First-principles data

Task: estimate the DFT (PBE) result for a (11-20)-oriented Mg3 S1 Se2 surface (P3m1, no. 156) (slab thickness = 8.3 Å).
Answer: mean distance to the nearest neighbour 2.470 Å, distance between the film's outermost nuclei 6.710 Å and shortest distance between two atoms 2.374 Å

Task: estimate the DFT (PBEsol) result for a (100)-oriented silicon carbide surface (Ama2, no. 40) (slab thickness = 8.6 Å).
Answer: electron affinity 5.02 eV
Measurements on SiC (4H, P63mc) find an electron affinity of 3.6 eV (300 K).

Q: What does DFT-LDA give for a free-standing 2D crystal of S1 Se3 Zr2 (Cm, no. 8) (1L)?
A: The ionization energy is 5.94 eV.

Task: estimate the r2SCAN meta-GGA result for neutral H at an interstitial site in Al4 N3 P1 (P-43m, no. 215) (64-atom supercell, referenced to the pure elements).
Answer: defect formation energy 0.09 eV

Task: estimate the DFT (PBE) result for C15 TaV2 (remark: doubtful).
Answer: density of states within about 0.4 eV of the Fermi level 1.034 states/eV per atom

Q: What does DFT (PBEsol) give for a (100)-oriented O6 Sn1 Sr2 Ti1 surface (I4/m, no. 87) (slab thickness = 8.4 Å)?
A: The electron affinity is 3.79 eV.

Q: What does DFT-LDA give for the (010) surface of Pt2In3Al (Cmmm) (12.5 Å film)?
A: The calculated band gap is 0.00 eV.

Q: What does MACE-MPA-0 (machine-learned potential) give for a (010)-oriented Ge1 Ni1 Pt1 Si1 surface (P2_1/m, no. 11) (slab thickness = 5.3 Å)?
A: The surface energy is 1.32 J/m2.

Task: estimate the DFT (PBEsol) result for Hf3 N4 O6 Zr3 (Cm, no. 8) (remark: doubtful: it includes the strain energy of another functional's geometry).
Answer: energy of formation -2.91 eV/atom

Q: What does DFT-LDA give for a neutral S antisite on the Se site (site 1 of 2) in Cd2 S1 Se1 (P-4m2, no. 115) (24-atom supercell, referenced to the pure elements) (remark: doubtful: it includes the strain energy of another functional's geometry)?
A: The defect formation energy is -0.22 eV.

Q: What does DFT (PBEsol) give for a (10-11)-oriented Ge3 Si1 surface (R-3m, no. 166) (H-capped slab of thickness 10.3 Å)?
A: The distance between the film's outermost nuclei other than H is 9.595 Å and the shortest distance between two atoms other than H is 2.352 Å.

Task: estimate the DFT (PBEsol) result for the (010) surface of TiTa2NbO8 (Imm2) (6.9 Å film).
Answer: surface energy 0.88 J/m2

Q: What does r2SCAN+SOC give for a (11-20)-oriented Cd1 Hg1 S2 surface (R3m, no. 160) (slab thickness = 6.3 Å) (remark: doubtful: it includes the strain energy of another functional's geometry)?
A: The surface energy is 0.38 J/m2.

Task: estimate the DFT (PBEsol) result for Ga3AlN2P2 (P3m1).
Answer: lattice constant a 3.478 Å and lattice constant c 11.66 Å

Task: estimate the DFT (PBE) result for the (110) surface of TiNbRu2 (P4/mmm) (8.7 Å film).
Answer: mean distance to the nearest neighbour 2.631 Å, distance between the film's outermost nuclei 6.823 Å and shortest distance between two atoms 2.557 Å

Task: estimate the RPBE result for a (001)-oriented Ge1 Si1 W1 surface (Cmcm, no. 63) (slab thickness = 11.6 Å) (remark: doubtful: it includes the strain energy of another functional's geometry).
Answer: surface energy 1.74 J/m2

Task: estimate the r2SCAN meta-GGA result for Sr substituting for La in Ba2LaNbO6 (C2/m) (1 in 4).
Answer: net spin moment of the cell 1 μB and largest spin moment on one atom 0.077 μB

Q: What does vdW-DF give for a (001)-oriented tetragonal rutile vanadium dioxide surface (slab thickness = 4.2 Å)?
A: The surface energy is 1.58 J/m2.

Q: What does DFT (PBEsol) give for cubic spinel cadmium indate?
A: The volume is 13.9 Å³/atom.
In the lab, it shows a volume of 13.75 Å³/atom (diffraction).

Q: What does DFT (PBE) give for Ca1 Mn5 S6 (C2/m, no. 12) (remark: not the ground state)?
A: The volume is 18.1 Å³/atom.

Q: What does HSE06@PBE give for a (100)-oriented t-hafnium oxide surface (slab thickness = 16.2 Å)?
A: The calculated smallest direct gap is 5.477 eV.
In experiments on bulk HfO2 (phase not stated), the smallest direct gap is 5.9 eV.

Task: estimate the r2SCAN+D3(BJ)+SOC result for a free-standing 2D crystal of zirconium ditelluride (P-3m1, no. 164) (4L).
Answer: density of states within about 0.2 eV of the Fermi level 0.282 states/eV per atom

Task: estimate the PBE+D3(BJ) result for tantalum diselenide (P6_3/mmc, no. 194).
Answer: density of states within about 0.2 eV of the Fermi level 0.815 states/eV per atom

Q: What does mBJ give for Zn3CdS2SeTe (Cm)?
A: The mean electron mass is 0.24 m_e.